DFT results

Task: estimate the r2SCAN meta-GGA result for SrMgNi₂Si₂ (#164) (keeping the SrMgPt₂Si₂ lattice).
Answer: near-Fermi-level density of states (DOS, window half-width ≈ 0.2 eV) 0.456 states/eV per atom

Task: estimate the LDA (VWN) result for Fe₂ZnSi (#123) (+1.5% uniaxial strain parallel to [001]).
Answer: near-Fermi-level density of states (DOS, window half-width ≈ 0.2 eV) 0.942 states/eV per atom, average Fermi velocity 2.770 10⁵ m/s, spin polarisation near the Fermi level -62.57 % and maximum site-projected spin moment 0.689 Bohr magnetons

Task: estimate the vdW-DF-cx result for Zn₅Ir₆Al (#71).
Answer: near-Fermi-level density of states (DOS, window half-width ≈ 0.4 eV) 0.731 states/eV per atom

Q: What does DFT (PBEsol) give for FeNiMn₂O₆ (#146) (remark: not the ground state; doubtful: the cell isn't fully relaxed)?
A: The ΔEf is -1.4 eV per atom.

Task: estimate the LAK result for BaPbCo₂O₆ (#187) (ISPIN = 1) (remark: doubtful: it includes the strain energy of another functional's geometry).
Answer: energy relative to the ferromagnetically initialized state 220.5 meV per Co atom

When YbFe2O4 (R-3m) is measured, the volume is 12.33 Å³/atom (diffraction).
Task: estimate the r2SCAN meta-GGA result for YbFe₂O₄ (#166) (remark: doubtful).
Answer: atomic volume 12 Å3/atom

Task: estimate the r2SCAN meta-GGA result for Zr2GeSb3 (P-4m2).
Answer: ΔEf -0.6 eV per atom

Measurements on unstrained Y2SiO5 (C2/c) find an optical gap of 6.69 eV (8 K).
Q: What does CAM-B3LYP give for X2-Y2SiO5 (C2/c) (+1% biaxial strain in the (010) plane)?
A: The calculated direct band gap is 9.625 eV.